Au2PbSnO4 (space group P-3m1) was studied in DFT (r2SCAN), where its calculated band gap equals 0.0 eV.

Within PET-MAD-S 1.6 (machine-learned potential), PTaC2 (space group #156) (remark: doubtful: it relaxed to a cell whose proportions differ from the given one's by over 8%) is found to have a C11 of 280.8 GPa, a C12 of 90.44 GPa, a C13 of 1.37 GPa, a C33 of -0.04 GPa and a C44 of -0.44 GPa.

TaSi2C2Sn (space group #44) was studied in DFT (r2SCAN) (remark: doubtful: it includes the strain energy of another functional's geometry), where its formation energy from the elements equals 0.3 eV/atom.

Pd3Cu3Sn2 (space group #166) (cell parameters taken from Co3Cu3Sn2) was studied in PW91, where its calculated band gap equals 0.0 eV.

Within DFT (PBEsol), wurtzite MgS ((0001) plane strained biaxially by +1.6%, remaining dimensions unchanged) is found to have a lowest zone-center optical phonon frequency (negative if imaginary) of 90.47 cm-1, an average high-frequency dielectric constant of 4.112, a polarization-averaged long-wavelength refractive index of 2.028 and a n_e − n_o of 0.029. Measurements on unstrained MgS (B1, Fm-3m) find a refractive index of 2.271 (at 589 nm). Measurements on unstrained MgS (rock-salt, Fm-3m) find an electronic permittivity of 5.11.

Within MACE-MPA-0 (machine-learned potential), bulk Janus 3R-MoSSe (remark: doubtful: it includes the strain energy of another functional's geometry) is found to have a formation energy from the elements of -0.7 eV/atom.

HfMoN2 (space group #156) (cell parameters taken from TiMoN2) was studied in DFT-LDA, where its N(E) within ~0.2 eV of E_F equals 0.366 states/eV per atom and its mean Fermi velocity ⟨v_F⟩ equals 2.483 10⁵ m/s.

Within DFT-LDA, HfTaNb2N4 (space group #25) ((001) plane strained biaxially by -1.5%, remaining dimensions unchanged) is found to have a N(E) within ~0.2 eV of E_F of 0.314 states/eV per atom and a mean in-plane stress σ_∥ (positive = tensile) of -13.37 GPa.

Within BLYP, layered LiCoO2 (space group R-3m) (-0.5% biaxial strain in the (11-20) plane) (remark: doubtful) is found to have a hole conductivity effective mass (directional harmonic mean) of 3.746 m_e.

Within DFT (PBE), HfIn (space group #221) is found to have a N(E) within ~0.2 eV of E_F of 1.295 states/eV per atom and a mean Fermi velocity ⟨v_F⟩ of 3.759 10⁵ m/s.

α-Cr2O3 (+0.75% [11-20] uniaxial strain) was studied in rigid-ion Morse (force field), where its cell volume per atom equals 10 Å³ per atom. Experimentally, unstrained Cr2O3 (R-3c) has a volume of 9.62 Å³/atom (diffraction).

Within DFT (PBEsol), YTaO4 (space group #51) is found to have an energy relative to the ordered Pmn21 structure of 162.1 meV/atom.

MgZnTe2 (space group #166) was studied in DFT (r2SCAN) (remark: doubtful), where its N(E) within ~0.2 eV of E_F equals 0.166 states/eV per atom.

Li2CdSiS4 (space group I-4) (-2% uniaxial strain along [001]) was studied in DFT (PBE), where its static ε_r equals 8.

Within DFT (PBEsol), InSe (space group #58) (relaxed from the Pnnm structure) is found to have a formation energy from the elements of -0.5 eV/atom. In the lab, InSe (R3m) shows a formation enthalpy of -118 kJ/mol, or -0.611 eV per atom (at 298 K).

InGa4P5 (space group #160) (1.5 GPa) was studied in DFT (PBE), where its cell volume per atom equals 22 Å³ per atom.

w-AlN ((0001) plane strained biaxially by -0.75%) was studied in PET-MAD-S 1.6 (machine-learned potential), where its cell volume per atom equals 10 Å³ per atom. In the lab, unstrained AlN (P63mc) shows a volume of 10.43 Å³/atom (diffraction).

zinc-blende BP (space group #216) (-3% axial strain along [110] at fixed cross-section) was studied in GFN1-xTB (tight binding), where its lowest zone-center optical phonon frequency (negative if imaginary) equals 795.9 cm-1.

Within DFT (PBEsol), dhcp Al (remark: without LO-TO splitting) is found to have a highest optical phonon frequency at Γ of 321 cm-1.

Within DFT (PBEsol), alpha-quartz SiO2 (space group #154) ((0001) plane strained biaxially by +2%) (remark: without LO-TO splitting) is found to have a highest optical phonon frequency at Γ of 1147 cm-1. In the lab, unstrained SiO2 (P3221) shows a highest zone-centre phonon of 1157 cm⁻¹ (1.5 K, infrared reflectivity fit).

HfV2TiSi8 (space group #8) ((001) plane strained biaxially by +0.5%) was studied in DFT (r2SCAN), where its lattice constant a equals 13.63 angstrom, its b equals 3.524 angstrom, its c-axis lattice parameter equals 7.070 angstrom, its theoretical density equals 5.407 g/cc, its average distance from each atom to its closest neighbor equals 2.474 angstrom and its shortest Si–neighbor distance in the first coordination shell equals 2.364 angstrom.

MgSnO2 (space group #129) was studied in DFT-LDA, where its calculated lowest direct bandgap equals 1.760 eV.

YGa2N3 (space group P3m1) was studied in PET-OMat-S (machine-learned potential) (remark: doubtful: the cell is unstable against strain in DFT), where its C44 equals 16.79 GPa and its ν (Hill average) equals 0.349.

Within DFT (PBE), NaAgClBr (space group #160) is found to have a formation energy from the elements of -1.1 eV/atom.

Within PET-OMat-S+D3(BJ) (machine-learned potential), Ga5P3As2 (space group #160) is found to have a cell volume per atom of 21 Å³ per atom.

Li2NbBiO6 (space group #146) was studied in DFT (PBE), where its formation energy from the elements equals -1.8 eV/atom.

alpha-PbO (space group P4/nmm) was studied in MS2, where its calculated band gap equals 1.2 eV. In experiments on it, the band gap is 1.9 eV (litharge (α, tetragonal)).

LuInGa2O6 (space group #146) was studied in DFT (PBE), where its calculated lowest direct bandgap equals 2.360 eV.

MgPb2TeO6 (space group #225) ((001) plane strained biaxially by +1%) was studied in DFT (PBE), where its E(ε) − E(0) equals 1.467 meV/atom and its mean in-plane stress σ_∥ (positive = tensile) equals 1.972 GPa.

Within optB88-vdW, YHf2V (space group #25) is found to have a magnetic moment per atom of 0.4 Bohr magnetons per atom.

Pt2Ni3Ge2Si3 (space group P3m1) was studied in SevenNet-0 (machine-learned potential), where its cell volume per atom equals 15 Å³ per atom.

Within SCAN, Ti2CN (space group Cm) (remark: doubtful: it includes the strain energy of another functional's geometry) is found to have an energy relative to the ordered C2/m structure of 4.118 meV/atom.